Calculated properties

PBE run on anatase HfO2 (I41/amd) finished: cell volume per atom = 14.1 A^3/atom [experiment: HfO2 (P21/c): volume 11.53 Å³/atom (diffraction)]
PBE run on cubic ILi (Fm-3m) finished: cell volume per atom = 27.3 A^3/atom [experiment: volume 27.00 Å³/atom (diffraction)]
r2SCAN run on monoclinic HfMo2N3 (C2/m), C2/m-type order, 33% pairs of dissimilar atoms finished: cell volume per atom = 10.6 A^3/atom
PET-OMat-S+D3(BJ) (machine-learned potential) run on monoclinic Hf3S8Zr (C2/m) finished: cell volume per atom = 21.5 A^3/atom
PET-MAD-S 1.6 (machine-learned potential) run on tetragonal N2SSeSn (I-4m2) finished: cell volume per atom = 15.5 A^3/atom
PBEsol run on trigonal Cd5S6Zn (P3m1), ε_biax = -1% in the (0001) plane finished: cell volume per atom = 23.5 A^3/atom
LDA run on Rb3HI2 (P4/mmm) finished: cell volume per atom = 43.8 A^3/atom
PET-OMat-S+D3(BJ) (machine-learned potential) run on orthorhombic BaBr2 (Pnma) finished: cell volume per atom = 34.1 A^3/atom [experiment: volume 33.90 Å³/atom (diffraction)]
MACE-MPA-0 (machine-learned potential) run on Co2ZrTi2 (I4/mmm) (remark: doubtful: it relaxed to a cell whose proportions differ from the given one's by over 8%) finished: cell volume per atom = 15.8 A^3/atom
PBE+D3(BJ) run on MoReS4 (P-6m2) finished: cell volume per atom = 17.0 A^3/atom
PBEsol run on CdHgZnS3 (P3m1) finished: cell volume per atom = 23.1 A^3/atom
PBE run on cubic Mo (Im-3m), ε_biax = +1.5% in the (001) plane finished: cell volume per atom = 16.1 A^3/atom [experiment: unstrained Mo (Im-3m): volume 15.58 Å³/atom (diffraction)]
PBE run on Co2Ag2Al3 (Cm) finished: cell volume per atom = 14.7 A^3/atom
r2SCAN+D3(BJ) run on α-Ga, ε_biax = -4.5% in the (001) plane finished: cell volume per atom = 18.1 A^3/atom [experiment: unstrained Ga (Cmce): volume 19.47 Å³/atom (diffraction)]
PBEsol run on tetragonal Al2O6PbZr (I-42m) finished: cell volume per atom = 10.3 A^3/atom
MACE-MPA-0 (machine-learned potential) run on CoNi4Si10 (R-3m) finished: cell volume per atom = 13.3 A^3/atom
revPBE run on orthorhombic Ca2CdGe (Fmmm), +2% [001] uniaxial strain finished: cell volume per atom = 27.1 A^3/atom
PBE run on CdHgZn2S4 (P3m1), +1.2% biaxial strain in the (0001) plane finished: cell volume per atom = 23.6 A^3/atom
PBE+D3(BJ) run on monoclinic As2Cl2InTa (Pm), ε_biax = +0.8% in the (001) plane finished: cell volume per atom = 26.0 A^3/atom
LDA run on B2 RuZr (Pm-3m), ε_biax = -1.2% in the (001) plane finished: cell volume per atom = 16.3 A^3/atom [experiment: unstrained RuZr (Pm-3m): volume 17.16 Å³/atom (diffraction)]
LDA run on 4H-SZn (P63mc), ε_biax = +1% in the (0001) plane finished: cell volume per atom = 18.9 A^3/atom [experiment: unstrained SZn (4-layer polytype, P63mc): volume 19.81 Å³/atom (diffraction)]
PBE run on α-HO2Sc (Pnma) finished: cell volume per atom = 10.1 A^3/atom
PET-OMat-S (machine-learned potential) run on monoclinic Cl2Co3Na2P2 (C2/c) finished: cell volume per atom = 19.2 A^3/atom
PET-OMat-S (machine-learned potential) run on Sn7C (P-43m), -3% biaxial strain in the (001) plane finished: cell volume per atom = 30.2 A^3/atom